Calculated properties

* PbSiCSn (space group No. 31): PBEsol+SOC (remark: doubtful: it includes the strain energy of another functional's geometry) formation energy 0.24 eV/atom
* Mo2TeSSe2 (space group No. 160), 1/1 superlattice: optB88-vdW elastic constant C44 12.73 GPa, Poisson's ratio (Hill average) 0.245
* hafnium titanium carbide (HfTiC2) (space group No. 12): DFT (PBE) density 9.092 g/cm³, mean distance to the nearest neighbour 2.220 Å, lattice constant a 10.56 Å, lattice constant b 3.190 Å, lattice constant c 5.512 Å, β of the conventional cell 99.92 °
* BeBrCl (space group No. 50), 2/2 superlattice: HSE06@PBE calculated band gap 6.83 eV
* Th2SiGeTe2 (space group P4/mmm), 1 + 1 superlattice: DFT (PBEsol) shear modulus (Hill average) 50.29 GPa, Young's modulus (Hill average) 126.0 GPa, Poisson's ratio (Hill average) 0.253, longitudinal speed of sound in a polycrystal 4.167 km/s, transverse speed of sound in a polycrystal 2.397 km/s, elastic Debye temperature 267.8 K
* Al2SeS, two-dimensional structure, 2L, θ = 0°, Se-over-hollow registry: PET-OMAD-S+D3(BJ) (machine-learned potential) binding energy of the two layers 0.421 J/m²
* ScYInGaN4 (space group R-3m), 2 + 2 superlattice: SevenNet-l3i5 (machine-learned potential) formation energy -0.80 eV/atom
* barium zirconium tin oxide (Ba2ZrSnO6) (space group No. 123): HSE06@PBE calculated band gap 4.63 eV; vs lab value: BaZr0.5Sn0.5O3 (alloy, Pm-3m): band gap = 4.2 eV (UV-vis diffuse reflectance at room temperature)
* barium lanthanum aluminum silicide (BaLaAl2Si2) (space group No. 183), 1/1 superlattice: AM05 (remark: doubtful: it includes the strain energy of another functional's geometry) formation energy -0.38 eV/atom
* PtSSe, sheet: DFT (r2SCAN) (remark: doubtful) ionization energy 5.90 eV
* ScSbSe2Te, two-dimensional structure: DFT (LDA) (remark: doubtful) ionization energy 4.65 eV
* HfSnGeSiO8 (space group No. 35), 1/1 superlattice: MACE-MPA-0 (machine-learned potential) elastic Debye temperature 621.0 K
* GeSSe, two-dimensional structure, 180°-twisted bilayer, S-on-Ge stacking: PET-OMat-S+D3(BJ) (machine-learned potential) binding energy of the two layers 0.328 J/m²
* GeSb2Te4, two-dimensional structure, 2L, θ = 180°, Te atop Te: HSEsol (remark: doubtful: the step to a band edge, which was taken from another method's bands, may not hold here) calculated band gap 0.00 eV
* fcc Al: r²SCAN+rVV10 density of states within about 0.4 eV of the Fermi level 0.351 states/eV per atom, Drude plasma energy (mean over directions) 12.35 eV, resistivity times mean free path, ρλ (mean over directions) 5.374 10⁻¹⁶ Ω m²; vs lab value: plasma energy = 15.3 eV (Drude fit to optical data), product of resistivity and mean free path = 7.6 10⁻¹⁶ Ω m² (single crystal, by Fuchs' model, residual resistivity against thickness)
* Cr4CN3 (space group No. 65): revTPSS (remark: not the ground state) density of states within about 0.4 eV of the Fermi level 0.772 states/eV per atom, spin polarisation near the Fermi level 49.36 %, largest spin moment on one atom 2.109 μB
* A15 Nb3Al: PET-MAD-S 1.6 (machine-learned potential) formation energy -0.23 eV/atom; vs lab value: formation enthalpy = -77 kJ/mol (powder, 298 K, Knudsen effusion vapour pressure)
* SnPbSTe (space group No. 6), 1/1 superlattice: DFT (PBE) highest zone-centre vibration of the computed cell 178.1 cm⁻¹
* BiSbSe3, two-dimensional structure, parallel-stacked bilayer with Se directly above non-interfacial Se: r²SCAN+D3(BJ) lattice constant a 4.077 Å, mean distance to the nearest neighbour 2.855 Å, height between the outermost atoms 16.64 Å, spacing of the two layers' centres 9.717 Å
* Sn4SSeTe2 (space group No. 6): rev-vdW-DF2 mean distance from Sn to its 3 nearest neighbours 2.874 Å
* tin sulfide (SnS2), two-dimensional structure, parallel bilayer, S-on-Sn stacking: MS2 electron affinity 5.27 eV
* Ti2MoWSe2S2 (space group No. 156), 1/1 superlattice: PET-OMAD-S (machine-learned potential) volume 15.0 Å³/atom
* molybdenum sulfide (MoS2), two-dimensional structure, 2L, θ = 180°, S atop S: LAK ionization energy 5.89 eV
* zirconium titanium niobium nitride (ZrTiNbN3) (space group No. 156): LDA (VWN) density of states within about 0.4 eV of the Fermi level 0.394 states/eV per atom